First-principles data

Al3N2P (space group Cmc21), on the lattice of Ga3N2P | GGA-PBEsol (remark: doubtful) | mean electron mass 0.40 electron masses
CrCo2 (space group Cmcm), +1% biaxial strain in the (001) plane | r²SCAN-L | density of states within about 0.2 eV of the Fermi level 1.157 states/eV per atom
ZrTiSe3Te (space group Cm), at 4.5 GPa | HSE | calculated band gap 0.0 eV
zirconium silicate (space group Cmmm) | CHGNet 0.3.0 (machine-learned potential) | volume 11 Å³ per atom [experiment: ZrSiO4 (I41/amd): volume 10.93 Å³/atom (diffraction)]
Ga2B2P3Sb (space group R3m) | LDA (remark: doubtful: it includes the strain energy of another functional's geometry) | energy of formation -0.1 eV per atom
SrZrTeO6 (space group P312), at 3 GPa | r²SCAN | mean electron mass 0.58 electron masses
PdF2-type cobalt(II) fluoride, spins parallel | LDA | volume 10 Å³ per atom [experiment: CoF2 (P42/mnm): volume 11.69 Å³/atom (diffraction)]
Sc2CI2 (space group R-3m), started as C2/m | r²SCAN+D3(BJ) | hole mass (harmonic mean over directions) 0.348 m_e | energy relative to the P-3m1 structure 0.57 meV/atom
Hg3TeSe2 (space group Cmc21), -1% uniaxial strain along [001] | r²SCAN | longest distance from Se to its first shell of neighbours 2.691 Å | mean transverse strain 0.308 %
MgCdHg4Se2Te4 (space group C2) | r²SCAN | volume 31 Å³ per atom
IrNiSi4 (space group R-3m), +1.6% uniaxial strain along [0001], other dimensions held | LDA | density of states within about 0.2 eV of the Fermi level 0.230 states/eV per atom | energy relative to the unstrained cell 3.159 meV/atom | uniaxial stress, positive in tension 4.200 GPa
Ta2CrFeRu2 (space group C2/m) | LDA (VWN) | density of states within about 0.2 eV of the Fermi level 1.112 states/eV per atom | spin polarisation near the Fermi level -12.70 % | largest spin moment on one atom 1.292 μB
Mg2CdZnS4 (space group Cm), at 1.5 GPa | ωB97X | calculated band gap 8.0 eV
BaSrIn4O8 (space group P-31m) | GGA-PBEsol (remark: doubtful) | hole mass (harmonic mean over directions) 3.028 m_e
Ag2SnSiTe4 (space group Ama2) | optPBE-vdW (remark: doubtful: it includes the strain energy of another functional's geometry) | energy of formation 0.0 eV per atom
Zr3MoC4 (space group R-3m) | HSE | volume 12 Å³ per atom
C40 vanadium disilicide, -0.5% biaxial strain in the (11-20) plane | r²SCAN | density of states within about 0.2 eV of the Fermi level 0.537 states/eV per atom | energy relative to the unstrained cell 1.006 meV/atom | mean in-plane stress, positive in tension -2.549 GPa
CdZn3S2Se2 (space group Cmm2) | HLE17 | hole mass (harmonic mean over directions) 0.469 m_e
CoCuBi3 (space group P63mc) | MACE-MPA-0 (machine-learned potential) (remark: without LO-TO splitting) | top optical phonon 138 cm⁻¹
Sc2RuAu (space group Fm-3m), on the lattice of Sc2RuPd | PET-MAD-S 1.6 (machine-learned potential) | bulk modulus 158 GPa
Mg2PbCl6 (space group P-31m), +3% biaxial strain in the (0001) plane | RS-DDH | calculated band gap 6.1 eV
Pb2Cd2STe3 (space group C2/m) | MACE-MPA-0 (machine-learned potential) | volume 30 Å³ per atom
ZrNb2WC4 (space group R3m) | GGA-PBEsol | volume 11 Å³ per atom
PbGe3S4 (space group Pmmm) | GGA-PBEsol | volume 21 Å³ per atom
Sc2Rh4ZnGe (space group R-3m) | GGA-PBEsol (remark: without LO-TO splitting) | top optical phonon 275 cm⁻¹
Na3RhO4 (space group I4/mmm) | GGA-PBEsol | volume 13 Å³ per atom
GeSb2Se4 (space group I-4m2) | GGA-PBEsol | volume 25 Å³ per atom
BaMoCl6 (space group R-3) | PBEsol+DMFT | largest lasting moment of a d shell in the paramagnet 1.838 μB | largest instantaneous moment of a d shell 2.249 μB
In4GaP3As2 (space group Cm) | r²SCAN | calculated smallest direct gap 0.788 eV
V2Co (space group I4/mcm) | SevenNet-0 (machine-learned potential) | elastic constant C44 57.42 GPa | Poisson's ratio (Hill average) 0.400 | longitudinal speed of sound in a polycrystal 6.116 km/s | transverse speed of sound in a polycrystal 2.500 km/s | elastic Debye temperature 361.2 K
Pt2SeO (space group P4/mmm) | MVS | density of states within about 0.2 eV of the Fermi level 0.513 states/eV per atom | mean Fermi velocity 7.666 10⁵ m/s
KRuO3 (space group P21/c), -0.5% biaxial strain in the (001) plane | B1WC | largest spin moment on one atom 0.631 μB